First-principles data

Q: What does GGA-PBEsol give for Hg2Pb2SSe3 (P3m1)?
A: The calculated minimum vertical band gap is 0.419 eV.

Task: estimate the HSE result for ZnTe (zinc telluride) (shear strain of +2.25% between the [110] and [001] directions).
Answer: calculated minimum vertical band gap 2.069 eV, hole effective mass (harmonic mean over directions) 0.234 m_0, total energy per atom referenced to zero strain 0.988 meV/atom and shear stress τ 0.705 GPa
Experiment gives unstrained ZnTe (F-43m) a band gap of 2.39 eV (2 K). Experiment gives unstrained ZnTe (zincblende, F-43m) a hole mass of 0.65 m_e (300 K).

Task: estimate the DD-r²SCANH result for C2H6Zn (P2_1/c) (at a pressure of 1 GPa).
Answer: calculated minimum vertical band gap 7.284 eV

Q: What does HSE give for Zn2AgCu3Si2Te8 (C2)?
A: The calculated minimum vertical band gap is 1.023 eV and the median optical transition energy is 4.450 eV.

Q: What does HSEsol give for AlTlPo2 (I4/mcm)?
A: The calculated minimum vertical band gap is 0.621 eV and the median optical transition energy is 3.368 eV.

Task: estimate the HSE06@PBE result for beta-dimagnesium silicide (under uniaxial strain of +0.8% in the [111] direction).
Answer: calculated minimum vertical band gap 2.498 eV
In experiments on unstrained Mg2Si (Fm-3m), the smallest direct gap is 2.17 eV.

Q: What does r²SCAN give for anticotunnite lithium sulphide?
A: The calculated minimum vertical band gap is 4.729 eV.

Q: What does B1WC give for AgC4N3 (silver(I) tricyanomethanide) (Ima2)?
A: The calculated minimum vertical band gap is 4.681 eV and the median optical transition energy is 8.246 eV.

Q: What does M08-SO give for Sr2SnO4 (distrontium stannate) (P2_1/c)?
A: The calculated minimum vertical band gap is 6.697 eV.
Measurements on Sr2SnO4 (Cmce) find an optical gap of 4.6 eV (roughly, at an unstated temperature, by optical absorption).

Task: estimate the r²SCAN result for PtNi3Ti3P4 (Cm).
Answer: calculated minimum vertical band gap 0.858 eV

Task: estimate the GGA-PBEsol result for ZnPbS2 (I-42d).
Answer: calculated minimum vertical band gap 1.423 eV

Q: What does HSE give for YAlTa2O8 (P2)?
A: The calculated minimum vertical band gap is 5.478 eV and the median optical transition energy is 10.23 eV.